Calculated properties

[r2SCAN+SOC] InZn3Ca2 [No. 8], Ag on the In site (AgIn), 1 in 4: DOS near EF (about ±0.4 eV) = 0.471 states/eV per atom
[HSE06] LiBaP [P-6m2], Sc substituting for Ba, 1 in 8 (remark: doubtful: it includes the strain energy of another functional's geometry): substitutional energy = 1.8 eV
[LDA] Al2GaAs2Sb [No. 1], Cd on the Ga site (CdGa) (next to 3 As and 1 Sb), 1 in 4: computed largest spacing between adjacent energy levels near the Fermi level = 0.253 eV, computed HOMO-LUMO energy gap ΔEHL = 0.000 eV
[r2SCAN50] B1 lead(II) sulfide: computed largest spacing between adjacent energy levels near the Fermi level = 2.657 eV, computed HOMO-LUMO energy gap ΔEHL = 2.657 eV [expt.: band gap = 0.4 eV (galena)]
[HSE06] Zn2MgSeTe2 [No. 156], I on the Te site (ITe) (next to 3 Mg and 1 Zn), 1 in 18: substitutional energy = 1.0 eV
[r2SCAN] FeB4 [Pnnm]: compression modulus = 284 GPa [expt.: bulk modulus = 252 GPa (orthorhombic Pnnm, 300 K, single crystal X-ray diffraction in diamond anvil cell)]
[PBEsol] Sn3GeSi12 [No. 8], neutral Sn-site vacancy (VSn) (next to 3 Si and 1 Sn), 32-atom cell (remark: doubtful: it relaxed to a cell whose proportions differ from the given one's by over 8%): DOS near EF (about ±0.4 eV) = 0.168 states/eV per atom
[r2SCAN] (100)-oriented IrMgGe surface [No. 129], 10.2 Å film: vacuum work function = 4.4 eV
[SevenNet-0 (machine-learned potential)] VAlO3 [No. 12]: compression modulus = 163 GPa
[r2SCAN] BaMgBiF [P4/nmm], (100) surface, 7.0 Å film: valence band maximum below the vacuum level = 3.3 eV
[PBEsol] Zn3CuAu2Sc3 [No. 189]: heat of formation = -0.6 eV per atom
[PBEsol] barium zinc oxysulfide (BaZnOS) [No. 29], neutral Ba-site vacancy (VBa), 32-atom cell: computed largest spacing between adjacent energy levels near the Fermi level = 1.799 eV [expt.: undoped BaZnOS (Cmcm): band gap = 3.9 eV (powder, diffuse reflectance)]
[r2SCAN] Au5MgCa [No. 119]: volume per atom = 19 Å3/atom
[r2SCAN+rVV10] FeCuI4 [No. 5]: computed largest spacing between adjacent energy levels near the Fermi level = 0.847 eV, computed HOMO-LUMO energy gap ΔEHL = 0.847 eV
[r2SCAN] (110)-oriented AgTi2Zr3 surface [No. 123], 4.3 Å film: surface energy σ = 1.5 J m⁻²
[SCAN+rVV10] mullite-type Al4Bi2O9, Cr on the Bi site (CrBi), 1 in 4: total spin moment ms of the cell = 3 Bohr magnetons, largest on-site spin moment = 2.781 Bohr magnetons
[r2SCAN] MgTi4S8 [R-3m], Cl substituting for S (3-fold site), 1 in 32: substitutional energy = -0.7 eV
[r2SCAN] Pd6TiSc [No. 123] (remark: doubtful): DOS near EF (about ±0.4 eV) = 0.524 states/eV per atom
[MACE-MPA-0 (machine-learned potential)] (101)-oriented Co2SrSb2 surface [No. 139], 8.0 Å film: surface energy σ = 0.8 J m⁻²
[r2SCAN] Zn3HgS4 [No. 31], Cu on the Zn site (CuZn) (site 1 of 2), 1 in 12: a-axis length = 7.713 Å, b = 6.753 Å, unit-cell parameter c = 6.411 Å, average distance from the impurity site to the 4 nearest atoms = 2.291 Å, change in average atomic volume = -0.609 %
[PBEsol] Bi2In6Ni [No. 157], neutral Bi interstitial (Bi_{i}), 27-atom cell (remark: doubtful: the cell, or its vacuum, may be too small for this result): greatest distance moved by any host atom = 2.008 Å
[r2SCAN+D4] Bi2SbSe3 [P-3m1], neutral Sb vacancy, 36-atom cell, from the pure elements: defect formation energy = 2.0 eV
[BEEF-vdW] SnPd5Se [No. 123], Ge on the Sn site (GeSn), 1 in 4: DOS near EF (about ±0.4 eV) = 0.577 states/eV per atom
[r2SCAN] CaAuBi [F-43m], (110) surface, 14.5 Å film: DOS near EF (about ±0.2 eV) = 0.148 states/eV per atom
[LDA] Hg2PCl2 [C2/m], Al substituting for Hg (next to 1 Cl and 1 P), 1 in 12 (remark: doubtful: it includes the strain energy of another functional's geometry): substitutional energy = -1.7 eV
[SevenNet-0 (machine-learned potential)] In7N2PAs4 [No. 44]: heat of formation = 0.0 eV per atom
[LDA] Sn3Cu2AuNi6 [No. 139], neutral Ni-site vacancy (VNi) (8-fold site), 24-atom cell: DOS near EF (about ±0.4 eV) = 0.597 states/eV per atom
[PBEsol] MoTi4C4N [No. 166], O on the N site (ON), 1 in 4: DOS near EF (about ±0.4 eV) = 0.359 states/eV per atom
[PBEsol] GaZn2V [No. 123]: volume per atom = 13 Å3/atom
[PBEsol] Cr4SbSe8 [No. 166], neutral interstitial H atom (H_{i}), 26-atom cell, from the pure elements: defect formation energy = 0.1 eV
[r2SCAN] BeLiNaGeSe4 [No. 82]: computed band-gap energy = 2.4 eV
[r2SCAN] (100)-oriented NiRh2Mg surface [No. 119], 5.6 Å film: surface energy σ = 2.0 J m⁻²